{"compound": "Pt3Ag-covered Rh(111) subjected to +0.8% strain at T = 90 °C", "method": "VASP (RPBE)", "mean d-band energy [eV]": -2.23, "minimum exchange energy with the second layer [eV]": 0.42, "M–CO stretching frequency of atop CO [cm-1]": 475, "desorption temperature [K]": 320, "θ(CO) [ML]": 0.25}
{"compound": "monoclinic O5 Sc2 Ti1", "space_group": "C2/m", "method": "DFT (r2SCAN)", "atomic volume [Å^3/atom]": 11.3}
{"compound": "monoclinic O5 Si1 W1", "space_group": "Cc", "system": "(11-1) facet", "method": "r2SCAN+rVV10", "remark": "may be polar", "surface energy σ [J m-2]": 0.87}
{"compound": "SiO2: α-quartz with 2 F and 2 H added, and 1 O removed, in charge state +2, structure a57345", "method": "DFT (r2SCAN)", "total energy change from the initial state [eV]": -1.18}
{"compound": "cubic Fe2 Sb1 Ti1", "space_group": "Fm-3m", "method": "DFT (r2SCAN)", "density [g/cm3]": 8.38, "crystal binding energy relative to isolated atoms [eV/atom]": 4.29, "total DOS at the Fermi energy [per eV per atom]": 0.285}
{"compound": "BaY2Au3Ge3", "space_group": "P-3m1", "method": "DFT-PBE", "calculated band gap [eV]": 0.00}
{"compound": "boehmite (AlO(OH))", "space_group": "Cmc2_1", "experiment": "volume 8.16 Å³/atom (diffraction)", "method": "r2SCAN+rVV10", "atomic volume [Å^3/atom]": 7.9}
{"compound": "GaP with 8% AlP, doped with 10^18.25 cm⁻³ Be, grown at 850 °C with anion share 0.5", "method": "VASP (PBEsol)", "log10 of the p-type carrier density in 1/cm³": 18.14, "acceptor binding energy [eV]": 0.0426, "decimal logarithm of the compensation charge density in cm⁻³": 12.36, "supersaturation expressed as a chemical potential difference [eV]": -0.845}
{"compound": "AuPbSn", "space_group": "P63mc", "method": "r2SCAN+rVV10", "atomic volume [Å^3/atom]": 29.9}
{"compound": "10^18.8 cm⁻³ Be-doped BAs from growth at 900 °C and anion share 1", "method": "VASP (PBEsol with hybrid band edges)", "remark": "an upper limit", "decimal logarithm of the compensation charge density in cm⁻³": 12}
{"compound": "Pt3Cd", "space_group": "Cmmm", "method": "DFT-PBE", "density [g/cm3]": 17.66, "energy relative to competing phases [meV/atom]": -30, "crystal binding energy relative to isolated atoms [eV/atom]": 4.53, "total DOS at the Fermi energy [per eV per atom]": 0.87}
{"compound": "Pt/Pd/Ir(111) under −1.5% strain", "method": "RPBE", "mean d-band energy [eV]": -2.22, "minimum exchange energy with the second layer [eV]": 0.06, "OH adsorption energy relative to the scaling line [eV]": 0.23}
{"compound": "hexagonal Ba1 Si2", "space_group": "P6/mmm", "system": "(11-21) facet", "method": "r2SCAN+rVV10", "surface energy σ [J m-2]": 0.58}
{"compound": "Lu2Te3", "space_group": "Cmc21", "method": "r2SCAN+rVV10", "atomic volume [Å^3/atom]": 32.7}
{"compound": "Rh3Ta (L12) at Ta richness 0.15", "method": "Our DFT code (PBE, five facets)", "surface energy (mean) [J m-2]": 2.29, "work function spread [meV]": 315, "average surface stress τ_avg [N/m]": 2.10}
{"compound": "hexagonal P1 Rh1 Th1", "space_group": "P6_3/mmc", "system": "(10-12) facet", "method": "DFT (r2SCAN)", "remark": "on (10−12), nearest to Rh", "adsorption energy ΔE_ads of CH4 dissociated into neighboring fragments, calculated with r2SCAN [eV]": -0.46}